First-principles data

| crystal | symmetry | case | measured | theory | remark | result |
|---|---|---|---|---|---|---|
| ScSbSeTe2 | C2/m, No. 12 | - | - | r²SCAN+D3(BJ) | - | mean distance from the Sc site to its 6 nearest neighbours 2.838 Å |
| Ag2TiInO4 | C2/m, No. 12 | using the Ag2CrInO4 cell parameters | - | PBEsol | - | density of states within about 0.4 eV of the Fermi level 0.400 states/eV per atom; highest zone-centre vibration of the computed cell 634.4 cm⁻¹; largest spin moment on one atom 0.413 μB |
| ZrCuAg | I4mm, No. 107 | - | - | HSE06 | - | density of states within about 0.2 eV of the Fermi level 0.272 states/eV per atom; mean Fermi velocity 3.027 10⁵ m/s |
| HfSn3S3Se5 | P3m1, No. 156 | uniaxial ε_[11-20] = +1.5%, ε_⊥ = 0 | - | HSEsol | - | calculated band gap 1.05 eV |
| InAl4N5 | R-3m | - | - | LAK | - | hole mass (harmonic mean over directions) 0.831 m_e |
| SrRhGa | P4/nmm, No. 129 | biaxially strained by -1.5% in the (001) plane | - | HISS | without LO-TO splitting | top optical phonon 253 cm-1 |
| SiAs | I4mm, No. 107 | - | - | PBEsol | - | density of states within about 0.2 eV of the Fermi level 0.201 states/eV per atom; mean Fermi velocity 15.28 10⁵ m/s; Drude plasma energy (mean over directions) 8.111 eV; Drude plasma energy (in the basal plane) 9.637 eV; Drude plasma energy (along c) 3.413 eV; resistivity times mean free path, ρλ (mean over directions) 11.10 10⁻¹⁶ Ω m² |
| CrFePt2Pd2Cu2 | C222, No. 21 | - | - | PET-OMat-S (machine-learned potential) | not the ground state | bulk modulus 171 GPa |
| Ba2TiMnO6 | Fm-3m, No. 225 | using the Ba2ZrMnO6 cell parameters | - | PBEsol | - | lowest optical phonon at the zone centre (negative if imaginary) -261.2 cm⁻¹ |
| ScGa2Al2N5 | R3m | +1% biaxial strain in the (0001) plane, other dimensions held | - | evGW0@r²SCAN | - | calculated smallest direct gap 3.860 eV |
| NaMgCuF6 | P312, No. 149 | - | - | HSE06 | - | largest spin moment on one atom 1.304 μB |
| Rb2HOCl | P21/m, No. 11 | - | - | r2SCAN | - | energy of formation -1.73 eV/atom |
| KCdClBr2 | P21/m, No. 11 | - | - | MACE-MPA-0 (machine-learned potential) | doubtful: it relaxed to a cell whose proportions differ from the given one's by over 8% | shear modulus (Hill average) 4.34 GPa; Young's modulus (Hill average) 11.25 GPa; Poisson's ratio (Hill average) 0.297; longitudinal speed of sound in a polycrystal 2.104 km/s; transverse speed of sound in a polycrystal 1.131 km/s; elastic Debye temperature 116.1 K |
| Pb3Si5 | I-42m | on the lattice of Sn3Si5 | - | HSE06 | - | lowest optical phonon at the zone centre (negative if imaginary) 48.07 cm⁻¹ |
| BaAuSeF | P4/nmm, No. 129 | - | - | SG4 | without LO-TO splitting | top optical phonon 250 cm-1 |
| BaMgGa3 | I-4m2 | - | - | HSE06 | - | energy of formation -0.43 eV/atom |
| CrNi4 | I4/m, No. 87 | - | - | HSE06 | - | density of states within about 0.4 eV of the Fermi level 0.661 states/eV per atom; highest zone-centre vibration of the computed cell 289.7 cm⁻¹ |
| Al4P2AsSb | Pmm2, No. 25 | - | - | HSE06 | - | density 3.296 g/cm³; mean distance to the nearest neighbour 2.436 Å; lattice constant a 4.025 Å; lattice constant b 8.062 Å; lattice constant c 5.691 Å; mean distance from Al to its 4 nearest neighbours 2.469 Å |
| AlN | R3m, No. 160 | - | AlN (phase not stated): band gap = 6.2 eV (298 K, second group's measurement, ±0.1 eV, optical absorption) | DD-RSH-CAM | doubtful: the k-mesh, or the interpolation on it, may be too coarse | calculated band gap 6.27 eV |
| L10 AuCu | - | -2.4% [001] uniaxial strain | unstrained AuCu (P4/mmm): volume = 14.39 Å³/atom (diffraction) | EAM (force field) | - | volume 14.4 Å³/atom |
| In5AlN6 | Cmmm, No. 65 | - | - | HSE06 | - | calculated smallest direct gap 2.301 eV |
| BaPt3B2 | P6/mmm | - | - | PBEsol | - | density of states within about 0.2 eV of the Fermi level 0.404 states/eV per atom; shear modulus (Hill average) 72.03 GPa; Young's modulus (Hill average) 191.9 GPa; elastic constant C11 270.6 GPa; elastic constant C12 138.2 GPa; elastic constant C13 153.2 GPa |
| PdAs2 | Pnnm | - | - | optB88-vdW | - | density of states within about 0.2 eV of the Fermi level 0.376 states/eV per atom |
| Ti2NiAg | Fm-3m, No. 225 | using the Sc2NiAg cell parameters | - | HSE06 | - | density of states within about 0.2 eV of the Fermi level 0.444 states/eV per atom; spin polarisation near the Fermi level -11.40 %; largest spin moment on one atom 1.043 μB |